formula & space group & case & experiment & method & remark & result \\
\hline
KNa4CuO2Se & P4/mmm & - & - & N12 & - & minimum optical phonon frequency ω$_{min}$ at the Γ point (imaginary modes negative) -64.46 cm⁻¹; mean clamped-ion dielectric constant 3.494; zero-frequency electronic refractive index (directional average) 1.869; birefringence n$_∥$ − n$_⊥$ relative to the optic axis 0.032 \\
Au$_2$ZnSiTe$_4$ & I-4 & - & - & r²SCAN & - & density ρ 7.093 g/cc; average nearest-neighbor distance ⟨d$_{NN}$⟩ 2.615 Å; lattice constant a 6.215 Å; c-axis lattice parameter 12.10 Å; average Si-site bond length (4 nearest neighbors) 2.561 Å \\
RbIn$_2$TlSe$_4$ & P-6m2 & -2% (10-10) biaxial strain & - & r²SCAN & without LO-TO splitting & highest optical phonon frequency at Γ 210 cm⁻¹ \\
NaPbIrH$_6$ & F-43m & - & - & HSE & - & volume 11.4 A^3/atom \\
Cr3Si-type Nb$_3$Sb & - & - & - & r²SCAN & - & DOS within ~0.4 eV of E$_F$ 0.670 states/eV per atom; Hill shear modulus 88.72 GPa; E$_{Hill}$ 228.9 GPa; single-crystal elastic constant C11 334.6 GPa; single-crystal elastic constant C12 105.4 GPa; single-crystal elastic constant C44 74.70 GPa \\
Ti$_6$ZnSn & Pm-3 & - & - & HSE & - & minimum optical phonon frequency ω$_{min}$ at the Γ point (imaginary modes negative) 117.1 cm⁻¹ \\
CaAlBiO & P63mc & - & - & GGA-PBEsol & - & direction-averaged hole mass m$_h$ (harmonic mean) 0.182 m_e; Hill shear modulus 29.55 GPa; E$_{Hill}$ 74.27 GPa; single-crystal elastic constant C11 100.9 GPa; single-crystal elastic constant C12 39.70 GPa \\
Cu3Au-type Mn$_3$Pt & - & uniaxially strained by +1.2% along [110] & - & GGA-PBEsol & doubtful: the cells may differ in a second way, such as a distortion that only some of them made, so their differences needn't come from the stated change; without LO-TO splitting & highest optical phonon frequency at Γ 260 cm⁻¹ \\
Co$_2$PdPt$_5$ & I4/mmm & - & - & MS0 & - & DOS within ~0.2 eV of E$_F$ 1.437 states/eV per atom; spin polarization ratio near the Fermi energy -54.56 %; maximum local spin moment 2.264 μB \\
chalcopyrite BeSiN$_2$ & I-42d & - & BeSiN2 (Pna21): volume = 8.36 Å³/atom (diffraction) & r²SCAN & - & volume 8.3 A^3/atom \\
FeCuB$_2$ & Imm2 & - & - & HSE & doubtful: a missing or small moment may come from starting with too little spin, or none & minimum optical phonon frequency ω$_{min}$ at the Γ point (imaginary modes negative) 133.2 cm⁻¹ \\
Ba$_2$Sr$_2$InGa$_3$Al$_4$ & I4mm & under +1.5% shear between [110] and [001] & - & HSE & - & DOS within ~0.4 eV of E$_F$ 0.237 states/eV per atom; ΔE vs. the undeformed cell 0.511 meV atom⁻¹; shear stress 0.396 GPa \\
RuNiGaSi & Pmmm & - & - & HSE & - & calculated energy band gap 0.00 eV \\
ordered Nb$_{0.5}$Ta$_{0.5}$Mo$_2$ & Cmmm & under +3% shear between [100] and [001] & - & HISS & - & calculated energy band gap 0.00 eV \\
Cd6S2Te3Se & P1 & on the lattice of Hg6S2Te3Se & - & GGA-PBEsol & without LO-TO splitting & highest optical phonon frequency at Γ 259 cm⁻¹ \\
TaPd$_6$Al & P4/mmm & - & - & r2SCAN-L & - & volume 15.1 A^3/atom \\